DFT results

PBEsol run on Bi2Ru2O7 pyrochlore finished: theoretical band gap = 0.00 eV
r2SCAN run on tetragonal Ru2Si3 finished: theoretical band gap = 0.52 eV [expt.: band gap = 0.44 eV (tetragonal (high-temperature), high-temperature phase, from resistivity, resistivity vs temperature)]
HSE06 run on Sr2Ir3O8 (space group P4132) finished: theoretical band gap = 0.00 eV
r²SCAN+rVV10 run on Ag4Sn7Se16 (space group R-3m) finished: theoretical band gap = 0.00 eV
HSE06 run on La2Pd2O7 (space group Fd-3m) finished: theoretical band gap = 2.04 eV
HSEsol run on ZnIn2F6 (space group Pnma) finished: theoretical band gap = 4.26 eV
an optimally tuned hybrid with spin-orbit coupling run on Li3Ti3Ta5Ir8Si8 (space group Pmm2) finished: theoretical band gap = 1.07 eV
r²SCAN+rVV10 run on RbY3Hf2O9 (space group P21/m) finished: theoretical band gap = 4.18 eV
HSE06 run on Li4MgGe2Se7 (space group Cc) finished: theoretical band gap = 2.89 eV
r2SCAN run on BaScIr (space group P4/nmm) finished: theoretical band gap = 0.00 eV
r2SCAN run on Cu5Sn4 (space group Pmm2) finished: theoretical band gap = 0.00 eV
HSE06 run on BaPb2F6 (space group I4/mmm) finished: theoretical band gap = 5.48 eV
r²SCANh run on ZnSc2Se4 (space group Pnma) finished: theoretical band gap = 2.11 eV [expt.: ZnSc2Se4 (Fd-3m): band gap = 1.35 eV (powder, diffuse reflectance)]
DD-r²SCANH with spin-orbit coupling run on Sn2(AsO4)(PO4)(OH)2·2H2O (space group P1) finished: theoretical band gap = 7.75 eV
r²SCANh run on BiCu24As7S32 (space group Cm) finished: theoretical band gap = 0.44 eV
HSE06 run on BaSi(BO3)2 (space group R-3) finished: theoretical band gap = 6.71 eV
r²SCAN+rVV10 run on Rb2Mo3Tc3Sb3Se3 (space group P-6) finished: theoretical band gap = 0.48 eV
HSE06 run on KRu11O44(IO3) (space group P1) finished: theoretical band gap = 1.17 eV
DD-RSH-CAM with spin-orbit coupling run on Cs2BeSiTe4 (space group C2) finished: theoretical band gap = 2.88 eV
r2SCAN run on SrCoAl (space group P4/nmm) finished: theoretical band gap = 0.00 eV
r²SCAN+U run on LiMg4AlV4O10 (space group P21/m) finished: theoretical band gap = 2.49 eV
HSE06 run on ZrW2N4 (space group Pnnm) finished: theoretical band gap = 0.00 eV
r2SCAN run on Ba4PdPt3Si4 (space group P1) finished: theoretical band gap = 0.00 eV
HSE06 run on MgSi4O9 (space group P-1) finished: theoretical band gap = 6.97 eV